Computed values

GGA-PBEsol predicts that the V_Se^{×} defect in a sheet of NbSSe (36 atoms per supercell) (remark: doubtful) has a vacuum work function of 5.7 eV. GGA-PBEsol gives the (11-20) surface of Si2CGe [R3m, #160] (film 6.8 angstroms in thickness) a vacuum work function of 4.5 eV. GGA-PBE gives the (100) surface of TiSi [Cmmm] (5.5 Å film) a vacuum work function of 3.9 eV. GGA-PBEsol predicts that the (10-10) surface of Zr2AlN [P6_3/mmc, #194] (film 11.3 angstroms in thickness) has a vacuum work function of 3.3 eV. optB88-vdW gives a sheet of ScNbS4 [P2/m] (3 layers) a vacuum work function of 6.2 eV. GGA-PBEsol gives Se substituting for I in a sheet of In2SbI (25% Se) (remark: doubtful) a vacuum work function of 4.5 eV. GGA-PBEsol gives the (010) surface of TiCoNi2Al2 [Amm2] (6.2 Å film) a vacuum work function of 4.7 eV. LDA predicts that the (100) surface of orthorhombic nickel germanide [Pnma, #62] (film 13.3 angstroms in thickness) has a vacuum work function of 4.9 eV. GGA-PBE gives the (010) surface of Ni2GeSi [P2_1/m, #11] (film 6.8 angstroms in thickness) a vacuum work function of 4.6 eV. GGA-PBEsol gives the (0001) surface of Mg3Au [P6_3/mmc, #194] (film 12.7 angstroms in thickness) a vacuum work function of 3.4 eV. GGA-PBE gives the (11-20) surface of TaNb3N4 [P-6m2, #187] (film 5.9 angstroms in thickness) a vacuum work function of 3.6 eV. GGA-PBE predicts that the (11-20) surface of TaNbN2 [P-6m2, #187] (film 7.4 angstroms in thickness) has a vacuum work function of 4.3 eV. GGA-PBE gives the (101) surface of L10 NiFe (film 12.1 angstroms in thickness) a vacuum work function of 4.7 eV. RPBE predicts that the (0001) surface of hcp sodium (film 6.2 angstroms in thickness) has a vacuum work function of 2.9 eV. As measured, Na (Im-3m) has a work function of 2.75 eV (very pure sample). vdW-DF predicts that the (010) surface of SnSi3CGe3 [Cm, #8] (film 3.8 angstroms in thickness) has a vacuum work function of 4.7 eV. revPBE predicts that the (001) surface of elemental silver [Fm-3m, #225] (film 6.2 angstroms in thickness) has a vacuum work function of 4.1 eV. As measured, it has a work function of 4.64 eV (fcc, single crystal, (001) face). LDA gives the (10-10) surface of NiAl [R-3m] (7.0 Å film) a vacuum work function of 4.6 eV. Measurements on NiAl (CsCl structure (B2), Pm-3m) find a work function of 4.81 eV ((110) face, photoemission low-energy cutoff). r²SCAN predicts that the (110) surface of niobium phosphide [I4_1md, #109] (film 3.5 angstroms in thickness) has a vacuum work function of 4.3 eV. GGA-PBE gives the (100) surface of CeFeCoP2 [I-4m2] (5.6 Å film) (remark: doubtful) a vacuum work function of 3.9 eV. HSE06 predicts that a (110) film of Na3Bi (about 13 Å thick, with Au for the outermost Na) (remark: doubtful) has a vacuum work function of 3.9 eV. r²SCAN predicts that the (110) surface of zinc-blende niobium mononitride (film 13.5 angstroms in thickness) has a vacuum work function of 4.0 eV. When NbN (phase not stated) is measured, the work function is 3.92 eV. LDA predicts that the (11-20) surface of sodium ferrite [R-3m, #166] (film 5.7 angstroms in thickness) has a vacuum work function of 3.5 eV. GGA-PBEsol gives the (100) surface of TaVN [P4/nmm, #129] (film 6.1 angstroms in thickness) a vacuum work function of 3.9 eV. GGA-PBE predicts that the (010) surface of TiIrSi2 [Pmc2_1, #26] (film 14.0 angstroms in thickness) has a vacuum work function of 4.7 eV.